Calculated properties

Within DFT-LDA, the point defect Sb_Se (next to 3 Nb) in MoNbSe4 [P-6m2] (1 in 16) is found to have a near-Fermi-level density of states (DOS, window half-width ≈ 0.4 eV) of 0.384 states/eV per atom. Within revPBE, the MoN2Zr (11-20) surface [P-6m2] (7.3 Å film) is found to have a near-Fermi-level density of states (DOS, window half-width ≈ 0.2 eV) of 0.434 states/eV per atom. Within GGA-PBE, MgInGaO4 [Imma] is found to have a mh* (harmonic average over directions) of 1.395 m₀ and a formation energy referenced to the Fd-3m phases of MgGa2O4 and MgIn2O4 of 29.88 meV atom⁻¹. Al4AsPSb2 [Cm] was studied in MACE-MPA-0 (machine-learned potential), where its bulk modulus B0 equals 65 GPa. the PVZr (001) surface [Pnma] (3.9 Å film) was studied in GGA-PBEsol, where its work function equals 3.92 eV. GeSi11 [P-4m2] was studied in GGA-PBEsol, where its bulk modulus B0 equals 90 GPa. WC-type NW was studied in DFT-LDA, where its near-Fermi-level density of states (DOS, window half-width ≈ 0.4 eV) equals 0.502 states/eV per atom. Mn2BiAs [P-6m2] was studied in GGA-PBEsol, where its net magnetic moment μ equals 1.46 Bohr magnetons per atom. Within GGA-PBE, the CoFe (100) surface [Cmmm] (5.6 Å film) is found to have a work function of 3.71 eV. the NiSi4Ti (11-20) surface [R-3m] (5.5 Å film) was studied in DFT-LDA, where its work function equals 4.78 eV. Within r²SCAN, the point defect S_As (next to 3 Al and 1 In) in Al2As3In3P2 [Cm] (16.7% S) is found to have a computed largest gap near EF of 1.084 eV and a computed HOMO-LUMO energy gap ΔEHL of 0.000 eV. Within GGA-PBE, α-cristobalite O2Si (remark: doubtful: it includes the strain energy of another functional's geometry) is found to have a formation energy per atom of -2.79 eV/atom. When it is measured, the formation enthalpy is -909.5 kJ/mol (α-cristobalite, 298 K). The (111) surface of C [Fd-3m] (10.3 Å film, hydrogen-capped) was studied in GGA-PBEsol, where its ionisation energy equals 3.46 eV. A sheet of B2S2Te [P-3m1] (3 layers) was studied in PBE+D3(BJ), where its ⟨dNN⟩ equals 2.044 Å, its thickness t measured between outermost atomic centres equals 25.57 Å and its average interlayer distance d equals 9.544 Å. δ-MoN [P63mc] was studied in DFT-LDA, where its a-axis length equals 5.660 Å and its c-axis length equals 5.597 Å. Experiment gives it a = 5.742, c = 5.619 Å (hexagonal delta, powder XRD). Within optB88-vdW, the point defect I_S in PtSSe5Sn2 [P3m1] (1 in 4) is found to have a ΔE_sub of 0.32 eV. Ge2NiPd2PtSi2 [Pm] was studied in GGA-PBEsol, where its mean atomic volume equals 14.6 A^3/atom. Within GGA-PBE, the point defect H_i× in ordered Ge0.9Si0.1 [Cm] (30-atom cell) (remark: doubtful) is found to have a total spin moment per cell of 0.330 μ_B and a largest single-site spin moment (m_max) of 0.051 μ_B. Within HSE06@PBE, a sheet of orthorhombic GeS [Pnma] (1 layer) is found to have a computed band gap of 2.25 eV. In the lab, GeS (Pnma) shows a band gap of 1.6 eV (nanostructure, 60 layers, absorption edge). Within GGA-PBEsol, the ordered Cd0.5Zn0.5O (11-20) surface [P3m1] (5.1 Å film) is found to have an electron affinity of 4.71 eV. Within PET-MAD-S 1.6 (machine-learned potential), the C2Sr-I (110) surface (11.6 Å film) is found to have a surface formation energy of 0.40 J m⁻². BiBrO4SbY [I4/mmm] was studied in MACE-MPA-0+D3(BJ) (machine-learned potential), where its aggregate shear-wave velocity VS equals 2.506 km s⁻¹ and its ΘD (elastic) equals 326.4 K. Within GGA-PBE, the CdMgO3Zn (11-20) surface [P3m1] (7.9 Å film) is found to have a surface formation energy of 1.25 J m⁻². the B2CoFe3 (110) surface [Fmm2] (8.8 Å film) was studied in DFT-LDA (remark: doubtful), where its near-Fermi-level density of states (DOS, window half-width ≈ 0.2 eV) equals 0.811 states/eV per atom. A neutral B interstitial in W2C [P-31m] (27-atom cell, W-rich) was studied in PET-MAD-S 1.6 (machine-learned potential), where its defect formation enthalpy ΔHf equals 0.88 eV. Within GGA-PBEsol, CoFeNi [P3m1] is found to have an a-axis length of 2.460 Å, a c-axis length of 6.101 Å, a calculated density of 9.006 g cm⁻³, a ⟨dNN⟩ of 2.460 Å and a mean Fe–neighbor distance (12 nearest neighbors) of 2.475 Å. the AlCoNbRu (110) surface [P4mm] (4.3 Å film) was studied in GGA-PBEsol, where its work function equals 4.64 eV. Within vdW-DF-C09, the point defect V_Si× (site 2 of 8) in Ge3Si4 [P1] (28-atom cell) is found to have a computed HOMO-LUMO energy gap ΔEHL of 0.000 eV. Within rVV10, CaClF [P3m1] is found to have an electron effective mass m* of 1.26 m₀. Within vdW-DF-C09, S2TlY [R-3m] is found to have a computed band gap of 1.44 eV. Within MACE-MPA-0+D3(BJ) (machine-learned potential), the point defect V_La× (site 2 of 3) in La4O4Se3 [Amm2] (33-atom cell, from the pure elements) is found to have a defect formation enthalpy ΔHf of 9.14 eV. Within GGA-PBE, a neutral N vacancy (site 2 of 2) in beta-Si3N4 [P63/m] (28-atom cell, Si-rich) is found to have a defect formation enthalpy ΔHf of 3.65 eV.